Crystal & Space group & Case & Theory & Remark & Result & measured \\
\hline
cubic MnGa₄ & Im-3m, No. 229 & - & r2SCAN & not the ground state & unit-cell parameter a 5.547 Å; crystal density 6.496 g/cm3; average nearest-neighbor distance 2.402 Å; shortest Ga–neighbor distance in the first coordination shell 2.402 Å; d_max from Ga to its first coordination shell 2.402 Å & a = 5.596 Å (cubic PtHg4 type, 300 K, powder X-ray diffraction) \\
GeBi2Te4 & R-3m & +2% biaxial strain in the (10-10) plane & r²SCAN+rVV10 & - & calculated electronic band gap 0.89 eV & unstrained GeBi2Te4 (R-3m): band gap 0.2 eV (0 K) \\
tetragonal NpAsSe & P4/nmm, No. 129 & - & LDA & - & magnetic moment 1.19 Bohr magnetons per atom & - \\
trigonal Cd₅ZnSe₃Te₃ & P3m1, No. 156 & - & PBE0 & - & calculated Eg^dir 1.715 eV & - \\
orthorhombic Sr₄Pd₈Bi₃Sb & Fmm2, No. 42 & -1.5% biaxial strain in the (010) plane & PBEsol & - & near-Fermi-level density of states (DOS, window half-width ≈ 0.4 eV) 0.480 states/eV per atom; total energy per atom referenced to zero strain 3.214 meV/atom; mean in-plane stress (negative in compression) -1.440 GPa & - \\
Pb3SrTa2O9 & P-3m1 & - & PBEsol & - & volume per atom 15.5 Å3/atom & - \\
Co6NiSn2Si2 & P3m1 & on the lattice of Co6NiGe2Si2 & r2SCAN & - & magnetic moment 0.48 Bohr magnetons per atom & - \\
hexagonal W₂Ir₃Co₃ & P-6m2, No. 187 & -0.75% biaxial strain in the (11-20) plane & PBEsol & - & εzz (z normal to the (11-20) plane) 0.555 % & - \\
tetragonal Ca₅Pb₄Al & P4/mmm, No. 123 & - & r2SCAN & - & enthalpy of formation -0.56 eV per atom & - \\
orthorhombic TiSi₃O₈ & Cmmm, No. 65 & - & TM & - & volume per atom 8.5 Å3/atom & - \\
rhombohedral Li₃VSSe₃ & R3m, No. 160 & - & r2SCAN & - & electron band mass 2.19 m₀ & - \\
orthorhombic TiTaCr & Imma, No. 74 & - & HSE06 & - & B0 199 GPa & - \\
HfRh5Ni2 & I4/mmm & - & PET-OMat-S (machine-learned potential) & - & volume per atom 14.0 Å3/atom & - \\
KAg3CdC6N6 & P312 & - & PBE0 & - & calculated Eg^dir 4.296 eV & - \\
rhombohedral Ga₆Al₂P₅Sb₃ & R3m, No. 160 & +1.6% biaxial strain in the (11-20) plane, other dimensions held & PET-OMAD-S (machine-learned potential) & - & total energy per atom referenced to zero strain 5.657 meV/atom; mean in-plane stress (negative in compression) 2.342 GPa & - \\
Cd2Zn3Se3Te2 & R3m & at 1 GPa & HSE06 & - & dilatation ΔV/V -1.892 % & - \\
cubic BaSrZrTiO₆ & F-43m, No. 216 & - & rigid-ion Morse (force field) & - & volume per atom 13.4 Å3/atom & - \\
BaSrGa2H10 & Imm2 & - & SOGGA & - & calculated Eg^dir 3.225 eV & - \\
trigonal MgLaCo₂Sb₂ & P-3m1, No. 164 & - & WC & - & near-Fermi-level density of states (DOS, window half-width ≈ 0.2 eV) 0.660 states/eV per atom & - \\
Ta3Ru4Zn & R-3m & on the lattice of V3Ru4Zn & r2SCAN & - & B0 442 GPa & - \\
monoclinic Ag₄Si₂TeSe₅ & Cm, No. 8 & - & PBEsol & - & volume per atom 24.9 Å3/atom & - \\
tetragonal RuCoCuAl & P4mm, No. 99 & - & rMS-RPBEl & - & magnetic moment 0.47 Bohr magnetons per atom & - \\
tetragonal CsRbLi₂Te₂ & P4mm, No. 99 & - & PBEsol & - & hole conductivity effective mass (directional harmonic mean) 0.701 m₀; Hill shear modulus 10.12 GPa; E_Hill 25.58 GPa; elastic modulus C11 35.95 GPa; elastic modulus C12 8.58 GPa & - \\
monoclinic Sn₂TiTe₂Se₄ & C2/m, No. 12 & - & PBEsol+DMFT & - & largest persistent d-electron local moment in the paramagnet 0.112 Bohr magnetons; max. d-shell μ_inst 1.460 Bohr magnetons; quasiparticle mass renormalisation 1.054 & - \\
tetragonal Ba₃AlO₄F & I4/mcm, No. 140 & - & HSE06 & - & unit-cell parameter a 7.217 Å; unit-cell parameter c 11.52 Å; crystal density 5.779 g/cm3; average nearest-neighbor distance 2.198 Å & - \\
rhombohedral CrOsCo₄Al₂ & R-3m, No. 166 & - & PET-OMat-S (machine-learned potential) & - & elastic modulus C44 71.93 GPa; Poisson's ratio νH in the Hill approximation 0.334; longitudinal wave speed cL in a polycrystal 5.918 km/s; polycrystalline transverse sound velocity 2.958 km/s; θD from elastic constants 429.8 K & - \\
monoclinic AuZn & P2₁/m, No. 11 & - & HSE06 & - & volume per atom 15.9 Å3/atom & AuZn (Pm-3m): volume 15.58 Å³/atom (diffraction) \\
orthorhombic W₄ReMo₃Sn₄ & Amm2, No. 38 & - & HSE06 & - & calculated electronic band gap 0.00 eV & - \\
B4NP2As & Pm & - & r2SCAN & without LO-TO splitting & highest-frequency Γ mode without LO–TO splitting 890 1/cm & - \\
trigonal CoAl₅ & P-3m1, No. 164 & on the lattice of PtAl5 & MS-PBEl & - & magnetic moment 0.13 Bohr magnetons per atom & - \\
rhombohedral Al₂V₃Mo₂ & R-3m, No. 166 & - & vdW-DF2 & - & near-Fermi-level density of states (DOS, window half-width ≈ 0.2 eV) 0.769 states/eV per atom & - \\
tetragonal CaPb₄Se₅ & I4/m, No. 87 & - & PBEsol & - & volume per atom 27.9 Å3/atom & - \\